Computed values

| Formula | Symmetry | Method | Result | observed |
|---|---|---|---|---|
| monoclinic Nb3Co3SnGeSi2 | Pm | r2SCAN meta-GGA | DOS within ~0.2 eV of E_F 0.765 states/eV per atom | - |
| zincblende gallium nitride | - | DFT (PBEsol) | Poisson's ratio (Voigt–Reuss–Hill average) 0.264; hardness (Vickers, empirical estimate) 15.66 GPa; longitudinal wave velocity of the polycrystalline aggregate 7.327 km s⁻¹; isotropic aggregate V_S 4.152 km s⁻¹; Θ_D (elastic) 608.0 K | Knoop hardness 1830 kgf/mm² (zincblende); GaN (P63mc): Poisson's ratio 0.255 (isotropic average of measured elastic constants), longitudinal speed of sound 7.799 km/s (single crystal, average of measured single-crystal elastic constants), transverse speed of sound 4.444 km/s (single crystal, average of measured single-crystal elastic constants); GaN (wurtzite, P63mc): Debye temperature 600 K |